{"compound": "W2HgCdO8", "space_group": "P2", "method": "PET-OMAD-S (machine-learned potential)", "volume [Å³ per atom]": 12.8}
{"compound": "orthorhombic calcium titanium oxide", "system": "+1% axial strain in the [001] direction", "method": "PBE", "computed band gap [eV]": 2.42, "observed": "CaTiO3 (Pnma): band gap 3.4 eV (n-type)"}
{"compound": "Ta2O5", "space_group": "Pmmn", "system": "+1% biaxial strain in the (100) plane, other dimensions held", "method": "PBEsol", "electron effective mass [electron masses]": 0.46}
{"compound": "diarsenic trioxide", "space_group": "Pccn", "method": "PBE+D3(BJ)", "remark": "doubtful: it includes the strain energy of another functional's geometry", "formation energy [eV per atom]": -1.12, "observed": "As2O3 (P21/c): formation enthalpy -654.7 kJ/mol (298.15 K, critical compilation of thermochemical measurements)"}
{"compound": "ZnHgI4", "system": "free-standing 2D crystal", "method": "LDA", "ionization energy [eV]": 6.48}
{"compound": "Sc2O2Te", "space_group": "I4/mmm", "method": "r2SCAN", "formation energy [eV per atom]": -3.03}
{"compound": "Ga4P3N", "space_group": "Cm", "system": "+1.2% (010) biaxial strain", "method": "PBE", "lattice constant a [Å]": 13.99, "lattice constant b [Å]": 3.708, "lattice constant c [Å]": 6.519, "density [g/cm³]": 4.279, "mean distance to the nearest neighbour [Å]": 2.202, "shortest distance from Ga to its first shell of neighbours [Å]": 2.060}
{"compound": "PtTaSe4", "space_group": "P2/m", "system": "pressurized to 1 GPa", "method": "vdW-DF", "computed band gap [eV]": 0.00}
{"compound": "GeZrO4", "space_group": "P-4m2", "method": "SevenNet-0 (machine-learned potential)", "volume [Å³ per atom]": 11.1, "observed": "GeZrO4 (I41/a): volume 10.41 Å³/atom (diffraction)"}
{"compound": "cotunnite-type strontium dihydride", "method": "PBE0@PBE", "computed band gap [eV]": 4.81}
{"compound": "Co2GeSi2", "space_group": "I4/mmm", "method": "PBE", "density of states within about 0.2 eV of the Fermi level [states/eV per atom]": 0.705}
{"compound": "cubic CsPbBr3", "space_group": "Pm-3m", "method": "PBEsol", "hole mass (harmonic mean over directions) [m_e]": 0.134, "observed": "CsPbBr3 (Pnma): hole mass 0.26 m_e (angle-resolved photoelectron spectroscopy)"}
{"compound": "Ga7InSe8", "space_group": "P3m1", "method": "MACE-MPA-0+D3(BJ) (machine-learned potential)", "volume [Å³ per atom]": 25.3}
{"compound": "HfSi2N4", "space_group": "Cc", "system": "at 4 GPa", "method": "HSE06@PBE", "computed band gap [eV]": 3.23}
{"compound": "Sb2SSeI2", "space_group": "Pmn21", "system": "-3% (001) biaxial strain, out-of-plane dimension fixed", "method": "PBEsol+D3(BJ)", "electron effective mass [electron masses]": 0.25}
{"compound": "VMoTiN3", "space_group": "Imm2", "method": "r2SCAN", "computed band gap [eV]": 0.00}